DFT results

Cu2CoTi (space group P4mm) was studied in LDA (VWN) (remark: doubtful), where its average DOS within approximately ±0.2 eV of the Fermi level equals 0.559 states/eV per atom. β-lithium nitride was studied in GGA-PBEsol, where its second-order elastic constant C33 equals 180.4 GPa, its second-order elastic constant C44 equals 43.89 GPa, its ν_VRH equals 0.218, its v_L (polycrystal) equals 8.783 km s⁻¹, its polycrystalline transverse sound velocity equals 5.276 km s⁻¹ and its Debye temperature (elastic) equals 853.8 K. Experimentally, Li3N (alpha, hexagonal, P6/mmm) has a Debye temperature of 670 K (single crystal, calorimetric, heat-pulse relaxation calorimetry). Si2GeSn (space group Fmm2) (-0.5% uniaxial strain along [010]) was studied in GGA-PBEsol, where its G_H equals 32.26 GPa, its polycrystalline Young's modulus (Hill) equals 83.05 GPa, its energy relative to the unstrained structure equals 0.119 meV/atom, its σ (uniaxial, tension positive) equals -0.285 GPa, its ν_VRH equals 0.287 and its v_L (polycrystal) equals 5.145 km s⁻¹. low quartz (silica) (-1% biaxial strain in the (0001) plane) was studied in GGA-PBEsol (remark: without LO-TO splitting), where its highest Γ-point phonon frequency equals 1138 cm-1. In the lab, unstrained SiO2 (P3221) shows a highest zone-centre phonon of 1157 cm⁻¹ (1.5 K, infrared reflectivity fit). Within PET-OMAD-S (machine-learned potential), WTiTaC3 (space group I4mm) is found to have a wavenumber of the lowest-lying optical phonon at the Brillouin zone centre (negative if imaginary) of 103.7 cm-1. Within DFT-LDA, orthorhombic SiS2 (space group Ibam) (-2.4% biaxial strain in the (100) plane) is found to have a V/N of 21.8 Å³ per atom. As measured, unstrained SiS2 (Ibam) has a volume of 24.96 Å³/atom (diffraction). Within HSE06@PBE, Cd4TeS3 (space group Cm) is found to have a calculated E_g of 1.20 eV. Within revPBE, barium-I (at 4.5 GPa) is found to have a calculated E_g of 0.00 eV. When Ba (bcc, Im-3m) at ambient pressure is measured, the band gap is 0 eV (a metal, no gap). L12 Ni3Ge (space group Pm-3m) (+2.4% uniaxial strain along [111]) was studied in r²SCAN (remark: doubtful), where its average DOS within approximately ±0.2 eV of the Fermi level equals 0.498 states/eV per atom. Within EAM (force field), α-Zr (space group P63/mmc) (at 4 GPa) is found to have a V/N of 22.5 Å³ per atom. When Zr (P63/mmc) at ambient pressure is measured, the volume is 23.28 Å³/atom (diffraction). Within GGA-PBEsol, antifluorite lithium selenide (space group Fm-3m) is found to have a hole conductivity effective mass (directional harmonic mean) of 0.557 m0, a G_H of 26.89 GPa, a polycrystalline Young's modulus (Hill) of 64.30 GPa, a second-order elastic constant C11 of 68.32 GPa and a second-order elastic constant C12 of 18.64 GPa. Within GGA-PBEsol, delafossite copper aluminum oxide (space group R-3m) is found to have a second-order elastic constant C44 of 37.93 GPa, a ν_VRH of 0.304, a v_L (polycrystal) of 7.549 km s⁻¹, a polycrystalline transverse sound velocity of 4.007 km s⁻¹ and a Debye temperature (elastic) of 620.3 K.